Simulation summary

SevenNet-0 (machine-learned potential) run on HfSi3C4 [#115] finished: lowest optical phonon at the zone centre (negative if imaginary) = 119.0 cm⁻¹
r2SCAN run on ruthenium aluminide (RuAl) [#131] finished: volume = 14.0 Å³ per atom [experiment: RuAl (Pm-3m): volume = 13.39 Å³/atom (diffraction)]
r2SCAN run on YIn2S3 [#164], lattice fixed to that of YSc2S3 finished: lowest optical phonon at the zone centre (negative if imaginary) = 101.8 cm⁻¹
PBEsol run on columbite-type tin dioxide, shear strain of +5.4% between the [010] and [100] directions (remark: doubtful) finished: mean electronic relative permittivity = 4.862, long-wavelength refractive index (mean over directions) = 2.205 [experiment: unstrained SnO2 (P42/mnm): refractive index = 2 (at 589 nm); unstrained SnO2 (rutile, P42/mnm): electronic permittivity = 3.92 (low temperature)]
PET-OMat-S (machine-learned potential) run on Mg2Cu3S4Te [R3m], -3% uniaxial strain along [0001] (remark: without LO-TO splitting) finished: top optical phonon = 400 cm⁻¹
PET-OMat-S (machine-learned potential) run on CaLa2Zn [#123], biaxially strained by +1.6% in the (100) plane finished: energy relative to the unstrained cell = 2.228 meV/atom, mean in-plane stress, positive in tension = 0.649 GPa
LDA run on Cs2HgClBr3 [#71], biaxially strained by -0.5% in the (100) plane finished: energy relative to the unstrained cell = 0.270 meV/atom, mean in-plane stress, positive in tension = -0.244 GPa
mBEEF run on YV2Ge2 [I4/mmm] finished: energy of formation = -0.60 eV per atom
HSE06 run on Te3SeO8 [#5], P = 4 GPa finished: longest distance from Se to its first shell of neighbours = 1.679 Å, change in volume = -9.237 %
WC run on SrSbH [#160] finished: volume = 25.2 Å³ per atom
r2SCAN+D3(BJ) run on PtSeTe [P-3m1], -2.25% uniaxial strain along [1-100] finished: lowest optical phonon at the zone centre (negative if imaginary) = 34.52 cm⁻¹
r2SCAN run on Zr2Au3 [#129] finished: density = 13.36 g/cm³, mean distance to the nearest neighbour = 2.898 Å, lattice constant a = 3.565 Å, lattice constant c = 15.13 Å, mean distance from the Zr site to its 10 nearest neighbours = 2.987 Å
r2SCAN run on KTaO3 [Cmmm] finished: mean electronic relative permittivity = 4.390, long-wavelength refractive index (mean over directions) = 2.095 [experiment: KTaO3 (Pm-3m): electronic permittivity = 4.592; KTaO3 (cubic perovskite, Pm-3m): refractive index = 2.24 (at 633 nm, 298 K)]
r2SCAN run on Li2CaSiS4 [#121] (remark: without LO-TO splitting) finished: top optical phonon = 522 cm⁻¹
HSE06 run on Hf2Ti2Ru [R-3m], on the lattice of Ti2Nb2Ru finished: density of states within about 0.2 eV of the Fermi level = 0.514 states/eV per atom
HSE06 run on SrZrAsPO8 [#8] finished: computed band gap = 5.69 eV